Computed values

With DFT-PBE, we obtain for the Zr3Ga2(100) surface [P4/mbm] (film thickness 3.6 Å) (remark: doubtful: it includes the strain energy of another functional's geometry) a surface energy per unit area of 2.08 J m-2.
With r2SCAN+rVV10, we obtain for the YPd2Sb2(100) surface [P4/nmm] (film thickness 4.5 Å) (remark: doubtful: it includes the strain energy of another functional's geometry) a surface energy per unit area of 0.81 J m-2.
Calculations on the orthorhombic strontium tin oxide(001) surface [Pnma] (film thickness 11.6 Å) with PBEsol+D3(BJ) yield an ionization potential of 5.94 eV. In the lab, SrSnO3 (Pnma) shows an ionisation energy of 8.024 eV (film, 11 nm, in situ UPS).
With DFT-PBEsol, we obtain for Ga4Al2SbP2N3 [Pm] (remark: doubtful: the cell and its end members may not have kept one structure) a ΔE_mix vs. Pm Ga4Al2P3N3 and Pm Ga4Al2Sb3N3 of 96.23 meV atom⁻¹.
Calculations on the (111) surface plane of gold (Au) [Fm-3m] (film thickness 4.7 Å) with EAM (force field) yield a surface energy per unit area of 0.51 J m-2. In the lab, Au (Fm-3m) shows a mean surface energy of 1.39 J/m² (at melting point).
Calculations on the (100) surface of TaNi3 [Pmmn] (8.4 Å film) with WC (remark: doubtful: it includes the strain energy of another functional's geometry) yield a surface energy per unit area of 2.54 J m-2.
Calculations on ordered Cd0.2Zn0.8S [R3m] with DFT-r2SCAN (remark: doubtful: it includes the strain energy of another functional's geometry) yield a ΔHf of -0.94 eV/atom.
Calculations on a neutral Zn-on-Sc antisite in Sc4MgZnS8 [F-43m] (28-atom cell, from the pure elements) with DFT-PBEsol (remark: doubtful) yield an energy of formation of 5.00 eV.
Calculations on a neutral O self-interstitial (O_i) in YLuSi2O7 [C2] (33-atom cell, μi = μi(pure element)) with DFT-r2SCAN (remark: doubtful: it includes the strain energy of another functional's geometry) yield an energy of formation of 1.61 eV.
With DFT-r2SCAN, we obtain for Co4Si3Ge [R3] a ΔHf of -0.36 eV/atom.
Calculations on neutral antisite Mg on the Ti sublattice (Mg_Ti) in normal spinel dimagnesium titanate (28-atom cell, μi = μi(pure element)) with DFT-PBE yield an energy of formation of 6.97 eV.
With DFT-PBEsol, we obtain for the ordered PtSn0.5Si0.5(100) surface [Pmn21] (film thickness 7.2 Å) a mean nearest-neighbor separation of 2.433 angstrom, a distance between the top and bottom atomic planes of the slab of 5.692 angstrom and a minimum nearest-neighbour distance of 2.320 angstrom.
Calculations on the (010) surface of IrPtGeSi [Pmn21] (11.0 Å film) with DFT (LDA) yield a calculated band gap of 0.00 eV.
With DFT (LDA), we obtain for a sheet of GeBi2I2 [R-3m] (2-layer stack) a cleavage energy Ecl of 0.16 J m-2.
Calculations on a neutral Si vacancy in Ge3Si [P-4m2] (32-atom cell, Ge-rich) with AM05 (remark: doubtful: it includes the strain energy of another functional's geometry) yield an energy of formation of 2.69 eV.
Calculations on the (110) surface of NbRh [P4/mmm] (8.0 Å film) with DFT-r2SCAN yield a D(E) averaged from about 0.2 eV below to about 0.2 eV above EF of 1.122 states/eV per atom.
Calculations on Sc4AlN5 [I4/mmm] with DFT-PBEsol yield a ΔHf of -1.88 eV/atom.
With DFT-PBEsol, we obtain for a Si dopant on a Bi site (Si_Bi) (4-fold site) in a sheet of Bi2OS2 (1 in every 8 substituted) (remark: doubtful) a total spin magnetic moment of the cell of 0.226 μ_B and a largest single-site spin moment (m_max) of 0.047 μ_B.
Calculations on the t-zirconium oxide(101) surface (film thickness 11.8 Å) with DFT-HSE06 yield an ionization potential of 7.76 eV.
With DFT-PBE, we obtain for the monoclinic strontium zinc tungstate(010) surface (film thickness 5.7 Å) a conduction band minimum below the vacuum level of 2.19 eV.
With AM05, we obtain for an In dopant on a Sn site (In_Sn) (site 2 of 2) in ordered Sn0.2Si0.3Ge0.5 [Cm] (1 in every 6 substituted) (remark: doubtful: it includes the strain energy of another functional's geometry) a substitution energy E_sub of 0.24 eV.
Calculations on a neutral Hf vacancy defect (Vac_Hf) in hafnium silicon telluride (HfSiTe) [P4/nmm] (24-atom cell, μi = μi(pure element)) with PBE+D3(BJ) yield an energy of formation of 4.40 eV.
Calculations on In10AlGaN12 [I-42m] with DFT (LDA) (remark: doubtful: it includes the strain energy of another functional's geometry) yield a ΔE_mix vs. P-4m2 In5AlN6 and P-4m2 In5GaN6 of 0.089 meV atom⁻¹.
Calculations on the zinc-blende boron nitride(110) surface (film thickness 7.7 Å) with DFT-r2SCAN yield a conduction band minimum below the vacuum level of 3.76 eV. Experiment gives BN (cubic, F-43m) an electron affinity of -0.3 eV.
With HSE06@PBE, we obtain for the (100) surface plane of hafnium dioxide (HfO2) [Pca21] (film thickness 10.5 Å) a conduction band minimum below the vacuum level of 2.37 eV. In the lab, HfO2 (phase not stated) shows an electron affinity of 2.5 eV.
Calculations on WMo [C2/m] with DFT-PBEsol yield a calculated band gap of 0.00 eV.
Calculations on ScAlO3 [R3c] with GW (G₀W₀@PBE) yield a calculated band gap of 7.37 eV.
Calculations on the (001) surface plane of stishovite (silicon(IV) oxide) [P42/mnm] (film thickness 6.7 Å) with DFT-HSE06 yield a calculated smallest direct gap of 4.361 eV. Measurements on bulk SiO2 (P42/mnm) find an optical gap of 8.75 eV (single crystal, 290 K, optical absorption threshold).
Calculations on the ordered Hf0.5Zr0.5O2(110) surface [I41/a] (film thickness 3.6 Å) with TPSS yield an ionization potential of 6.08 eV.
Calculations on the ordered Sc0.75In0.25N(11-20) surface [R-3m] (film thickness 8.1 Å) with DFT (LDA) yield an ionization potential of 3.81 eV.
Calculations on Hf2TaNbV8 [R3m] with PET-MAD-S 1.6 (machine-learned potential) yield an incompressibility of 131 GPa.
Calculations on the (100) surface of GeSc2Te4 [I-4m2] (5.8 Å film) with DFT-HSE06 yield an ionization potential of 5.16 eV.